Simulation summary

| Compound | Symmetry | Case | experimental value | Functional | Remark | Result |
|---|---|---|---|---|---|---|
| InN | P42/mnm | - | InN (P63mc): nanoindentation hardness = 8.8 GPa (295 K, nanoindentation on the basal faces); InN (wurtzite, P63mc): Debye temperature = 660 K (calorimetric, calorimetry) | PET-MAD-S 1.6 (machine-learned potential) | - | stiffness matrix element C44 46.02 GPa; polycrystalline Poisson's ratio ν (Hill average) 0.342; empirically estimated Vickers hardness 6.933 GPa; isotropic aggregate VP 5.387 km/s; vt (polycrystal) 2.638 km/s; Debye temperature from elastic wave velocities 348.5 K |
| Na2MoWIn4F12 | I4/mmm | - | - | N12 | doubtful: a missing or small moment may come from starting with too little spin, or none | DOS within ~0.4 eV of EF 0.693 states/eV per atom; largest local magnetic moment (spin contribution) 0.001 Bohr magnetons |
| Cu2SnSiF12 | P-1 | - | - | HSE | - | density 4.058 g/cm³; mean nearest-neighbour distance 1.828 Å; a-axis length 5.117 Å; lattice constant b 5.384 Å; c 7.471 Å; average distance between Si and its 6 nearest neighbours 1.702 Å |
| Ba2Ru7O18 (barium ruthenium oxide) | P-1, No. 2 | Ru-site Mn (site 3 of 4), 1 in every 7 substituted | - | r²SCAN | doubtful | substitution energy E_sub -2.0 eV |
| Pt2Ga2Al intermetallic | P-3m1, No. 164 | (0001) face, d_slab = 10.3 Å | - | MS-PBEl | doubtful: it includes the strain energy of another functional's geometry | specific surface energy 1.2 J m-2 |
| C1 Hf1 N1 Zr1 | P3m1, No. 156 | - | - | r2SCAN+SOC | - | DOS within ~0.2 eV of EF 0.227 states/eV per atom |
| MoAl5 intermetallic | R-3c, No. 167 | - | - | r²SCAN | - | DOS within ~0.4 eV of EF 0.246 states/eV per atom |
| reidite (zirconium silicate) | - | Si-site Zn, 1 in every 8 substituted | - | GGA-PBEsol | - | substitution energy E_sub 8.0 eV |
| BaRh2Cd intermetallic | Pmmn, No. 59 | - | - | r²SCAN | - | calculated energy band gap 0.0 eV |
| As2 Ba1 O11 Ta2 | R-3m, No. 166 | - | - | HSEsol | - | calculated largest eigenvalue gap in the neighborhood of the Fermi level 4.427 eV; calculated energy separation between the highest filled and lowest empty states 4.427 eV |
| B1 Cu1 S1 Se1 | Cc, No. 9 | - | - | GGA-PBEsol | - | K0 114 GPa |
| InGa2B2Sb5 | R3m | (11-20) surface, 4.1 Å film | - | HSE | - | calculated minimum direct band gap 1.745 eV |